Computed values

L12 Pd3Sn (Pm-3m) | PET-OMat-S (machine-learned potential) | K_0: 146 GPa
gray arsenic (R-3m), -1.2% equibiaxial strain in (0001) | r2SCAN+rVV10 | V/N: 22.0 Å³/atom [experiment: unstrained As (R-3m): volume 21.53 Å³/atom (diffraction)]
ordered Cd1.5Zn0.5Ag (Cmmm) | MACE-MPA-0 (machine-learned potential) | modulus of rigidity (Hill average): 14.32 GPa | Hill-averaged Young's modulus: 39.72 GPa | polycrystalline Poisson's ratio ν (Hill average): 0.387 | longitudinal sound speed in the polycrystalline material: 2.950 km s⁻¹ | transverse acoustic velocity v_T in polycrystalline form: 1.268 km s⁻¹ | Debye temperature from elastic constants: 159.3 K
titanium carbide (P-6m2) | r2SCAN | density of states within about 0.2 eV of the Fermi energy: 0.167 states/eV per atom
C18H16N2S4 (P-1) | HSE06+D3 | density: 1.419 g/cc | mean nearest-neighbour (NN) spacing: 1.175 Å | length of lattice vector a: 6.390 Å | cell parameter along the b axis: 8.543 Å | c lattice constant: 9.122 Å | S-site bond distance averaged over the first neighbor shell: 1.681 Å
FePtNi14 (Amm2), biaxially strained by -2.25% in the (100) plane, cell otherwise fixed | r2SCAN | density of states within about 0.4 eV of the Fermi energy: 1.027 states/eV per atom | spin polarization near E_F: -73.38 % | maximum site-projected spin moment: 3.130 μ_B | E_strain: 19.81 meV/atom | average in-plane stress (tensile positive): -13.49 GPa
Ti2CN (P3m1) | TPSS | density of states within about 0.4 eV of the Fermi energy: 0.356 states/eV per atom
VSe (Cmcm) | LDA+U | magnetic moment per atom: 0.00 μB/atom
Fe6In2SnSb (P-6m2), spin-paired calculation | PBEsol | calculated bandgap: 0.00 eV
Sc4Ir3 (R-3m) | r2SCAN | density of states within about 0.2 eV of the Fermi energy: 0.580 states/eV per atom
SnSi4CGe4 (I-4m2) | AM05 (remark: doubtful: it includes the strain energy of another functional's geometry) | ΔH_f: 0.28 eV/atom
LaAuSe (P4/nmm) | PBEsol | ΔH_f: -1.09 eV/atom
ordered Cs0.75Na0.25O2 (C2/m) | HSE06 | density of states within about 0.4 eV of the Fermi energy: 0.652 states/eV per atom
tungsten hexachloride (P-31m) | rev-vdW-DF2 | V/N: 25.1 Å³/atom [experiment: WCl6 (R-3): volume 25.50 Å³/atom (diffraction)]
LuVN2 (P6_3/mmc) | optB88-vdW | ΔH_f: -1.73 eV/atom
KZnCoH6 (P312), at 5 GPa | HSE06 | calculated E_g (direct): 3.666 eV
GeTiO3 (P4mm) | HSE06 | average electron effective mass: 0.40 m₀
MoO2 (Pa-3), +1.2% shear strain between [001] and [110] | HSE06 | calculated bandgap: 0.00 eV
dicobalt silicide (P-62m) | LDA | magnetic moment per atom: 0.41 μB/atom
Y2Zn2Tl (P4/mbm) | PBEsol (remark: doubtful) | density of states within about 0.2 eV of the Fermi energy: 0.713 states/eV per atom
PdPt4Ni3 (I4/mmm) | PBEsol | K_0: 246 GPa
Ca5Au2 (C2/c), uniaxial strain ε = -2.4% along [010] | r2SCAN | density of states within about 0.4 eV of the Fermi energy: 0.788 states/eV per atom | E_strain: 1.756 meV/atom | uniaxial stress (tension positive): -0.685 GPa
2H-silver aluminate, [0001], [11-20] shear strain component = +4.5% | r2SCAN0 | calculated E_g (direct): 5.287 eV
MgInSnPb (P4mm) | PBEsol | lowest ω_opt(Γ) (< 0 if imaginary): 33.08 cm^-1
MnFe8Pt3Pd4 (P4mm), lattice fixed to that of MnFe8Co3Pd4 | MACE-MPA-0 (machine-learned potential) | elastic stiffness coefficient c44: 144.7 GPa | polycrystalline Poisson's ratio ν (Hill average): 0.327 | longitudinal sound speed in the polycrystalline material: 5.329 km s⁻¹ | transverse acoustic velocity v_T in polycrystalline form: 2.703 km s⁻¹ | Debye temperature from elastic constants: 385.1 K
In2GaP3 (P-4m2) | r2SCAN | calculated bandgap: 1.21 eV
Y6As2SbBi3 (C2/m) | PET-MAD-S 1.6 (machine-learned potential) | lowest ω_opt(Γ) (< 0 if imaginary): 44.95 cm^-1
SrPdP2O6 (R3) | HSE06 (remark: doubtful: it includes the strain energy of another functional's geometry) | ΔH_f: -2.02 eV/atom
FeCoPd4Ni5 (Cm), -1.5% biaxial strain in the (001) plane | PBEsol | calculated bandgap: 0.00 eV
C9H11NS3 (P1) | rVV10 (remark: without LO-TO splitting) | highest Γ-point phonon frequency: 3285 cm^-1
CdHg4Se2Te3 (C2/m), at 1.5 GPa | rSCAN | density of states within about 0.2 eV of the Fermi energy: 0.426 states/eV per atom
BaSrRu2Rh4In8 (P2/m) | PET-OMat-S (machine-learned potential) (remark: without LO-TO splitting) | highest Γ-point phonon frequency: 199 cm^-1